Calculated properties

1. CdMnGa4S8 [P-4]: HSE06 hybrid DFT computed least direct gap 3.36 eV
2. Y2CuGe4O12 [P-1]: HSE06 hybrid DFT computed least direct gap 4.61 eV
3. KLiMnO2 [C2/m]: HSE06 hybrid DFT computed least direct gap 3.28 eV
4. Hg2AsBr [Pmma]: HSE06 hybrid DFT computed least direct gap 1.09 eV, computed band gap with spin-orbit coupling 1.16 eV, computed least direct gap with spin-orbit coupling 1.16 eV
5. Rb2LiGaAs2 [Ibam]: HSE06 hybrid DFT computed least direct gap 1.84 eV, computed band gap with spin-orbit coupling 1.74 eV
6. Li2BaCaAs2 [P-3m1]: r2SCAN meta-GGA computed least direct gap 1.31 eV
7. CsNa3(NO3)4 [R32]: HSE06 hybrid DFT computed least direct gap 4.81 eV, computed band gap with spin-orbit coupling 4.81 eV
8. thortveitite-type dimanganese diphosphate: HSE06 hybrid DFT computed least direct gap 5.41 eV
9. CsRbCeF6 [P-31c]: HSE06 hybrid DFT computed least direct gap 5.49 eV, computed band gap with spin-orbit coupling 5.27 eV, computed least direct gap with spin-orbit coupling 5.27 eV
10. NaFePO4 [Pnma]: HSE06 hybrid DFT computed least direct gap 3.95 eV
11. ZnGeP [C2/m]: HSE06 hybrid DFT computed least direct gap 0.75 eV, computed band gap with spin-orbit coupling 0.45 eV, computed least direct gap with spin-orbit coupling 0.75 eV
12. C20H14CdN16S2 [P-1]: HSE06 hybrid DFT computed least direct gap 3.71 eV, computed band gap with spin-orbit coupling 3.67 eV
13. magnesium metavanadate (MgV2O6) [C2/m]: HSE06 hybrid DFT computed least direct gap 4.35 eV, computed band gap with spin-orbit coupling 4.21 eV
14. CaHoCuSe2S [Cmcm]: r2SCAN meta-GGA (remark: 4f levels left out) computed least direct gap 1.65 eV
15. K2CeCuCl8 [P-1]: HSE06 hybrid DFT computed least direct gap 2.49 eV
16. LaRuF6 [Fm-3m]: HSE06 hybrid DFT computed least direct gap 2.68 eV
17. NaRhCl4 [C2/c]: HSE06 hybrid DFT computed least direct gap 3.43 eV, computed band gap with spin-orbit coupling 3.32 eV
18. Ca5Ge2As6 [Pbam]: HSE06 hybrid DFT computed least direct gap 0.53 eV, computed band gap with spin-orbit coupling 0.44 eV, computed least direct gap with spin-orbit coupling 0.47 eV
19. C12H12ClNO2S3 [P-1]: HSE06 hybrid DFT computed least direct gap 2.71 eV, computed band gap with spin-orbit coupling 2.48 eV
20. BiScNpO6 [P-31c]: r2SCAN meta-GGA computed least direct gap 1.85 eV, computed band gap with spin-orbit coupling 1.64 eV
21. SrAlSiH [P3m1]: HSE06 hybrid DFT computed least direct gap 1.73 eV, computed band gap with spin-orbit coupling 1.13 eV [experiment: band gap 0.63 eV (powder, optical absorption)]
22. CsCeSnS4 [P21/m]: HSE06 hybrid DFT computed least direct gap 3.29 eV
23. PdIr2S4 [Pnma]: HSE06 hybrid DFT computed least direct gap 1.47 eV, computed band gap with spin-orbit coupling 1.18 eV, computed least direct gap with spin-orbit coupling 1.44 eV
24. Na2CdBr2Cl2 [Cmmm]: HSE06 hybrid DFT computed least direct gap 4.43 eV, computed band gap with spin-orbit coupling 4.35 eV